First-principles data

DFT (r2SCAN) gives LiVRhIn (#216) a mean atomic volume of 14.7 Å3/atom.
r2SCAN+rVV10 predicts that La2Ac4O6Te3 (Fmmm) has a mean atomic volume of 23.6 Å3/atom.
DFT (r2SCAN) gives Ba2ReO5 (#62) a mean atomic volume of 15.2 Å3/atom. In the lab, it shows a volume of 15.08 Å³/atom (diffraction).
DFT (r2SCAN) gives Ti2TaW (F-43m) a mean atomic volume of 16.9 Å3/atom.
HSEsol predicts that Mg3BeS4 (#215) has a mean atomic volume of 20.0 Å3/atom.
r2SCAN+rVV10 gives KCuZnAs (#160) a mean atomic volume of 23.1 Å3/atom.
r2SCAN+rVV10 gives ThSn2N (#129) a mean atomic volume of 24.0 Å3/atom.
HSE06+D3 predicts that W15Te6Se10S14 (#174) has a mean atomic volume of 19.4 Å3/atom.
DFT (PBEsol) gives Zr2H (#224) a mean atomic volume of 16.2 Å3/atom.
hybrid DFT (HSE06) gives B21O24N5 (#155) a mean atomic volume of 18.3 Å3/atom.
DFT (r2SCAN) gives FeAl3 (#136) a mean atomic volume of 15.2 Å3/atom.
DFT (r2SCAN) gives CdPt3O4 (Pm-3n) a mean atomic volume of 12.2 Å3/atom.
DFT (r2SCAN) predicts that VGe (#198) has a mean atomic volume of 14.2 Å3/atom.
hybrid DFT (HSE06) predicts that Li3LaTi2Nb2O12 (#146) has a mean atomic volume of 10.8 Å3/atom.
DFT (r2SCAN) predicts that Nd3CuO (Cmcm) has a mean atomic volume of 22.8 Å3/atom.
optB86b-vdW gives BS (P2/m) a mean atomic volume of 14.3 Å3/atom.
r2SCAN+rVV10 predicts that Sn4PS2Cl (#5) has a mean atomic volume of 25.5 Å3/atom.
DFT (r2SCAN) predicts that NiSi3P4 (#8) has a mean atomic volume of 17.5 Å3/atom. Experimentally, NiSi3P4 (I-42m) has a volume of 17.22 Å³/atom (diffraction).
rev-vdW-DF2 gives Sb4Te3 (#166) a mean atomic volume of 32.3 Å3/atom.
DFT (r2SCAN) gives Al2Zr5N7 (#156) a mean atomic volume of 11.8 Å3/atom.
DFT (r2SCAN) gives BaHfN2 (#129) a mean atomic volume of 17.9 Å3/atom.
rev-vdW-DF2 predicts that Rb6PtGe2O2S6 (#2) has a mean atomic volume of 26.3 Å3/atom.
DFT (r2SCAN) gives Zn2SnON2 (#119) a mean atomic volume of 12.9 Å3/atom.
r2SCANh predicts that orthorhombic SrCuO2 has a mean atomic volume of 14.2 Å3/atom.